WMnO₄ [Cmmm] | AM05 | density of states within about 0.4 eV of the Fermi energy: 0.415 states/eV per atom | maximum spin magnetic moment on a single atom: 3.685 μ_B; vs measured: WMnO4 (P2/c): ordered moment = 4.6 μB (for Mn, at a low temperature, by neutron powder diffraction, on a polycrystal)
Cs₃Rb₂CuSb₂ [R-3m] | r²SCAN | ε(0): 12.6
In₇P₂As₅ [R3m] | r²SCAN | lowest Γ-point phonon frequency excluding acoustic modes (imaginary reported as negative): 26.45 cm⁻¹ | directionally averaged lattice thermal conductivity κ_L at room temperature: 24.13 W m-1 K-1 | 300 K lattice thermal conductivity (LTC) transverse to the c axis: 24.74 W m-1 K-1 | κ_L along the c axis at room temperature: 22.90 W m-1 K-1 | isotropic average of the lattice thermal conductivity tensor at room temperature in the absence of isotopic disorder: 24.18 W m-1 K-1
scandium monogermanide [Pnma] | r²SCAN | crystal density: 5.128 g/cm^3 | avg. NN distance r_NN: 2.664 angstrom | lattice parameter a: 7.483 angstrom | b-axis lattice constant: 3.749 angstrom | length of lattice vector c: 5.428 angstrom | ⟨d_NN⟩ (Sc site, 7-fold coordination): 2.869 angstrom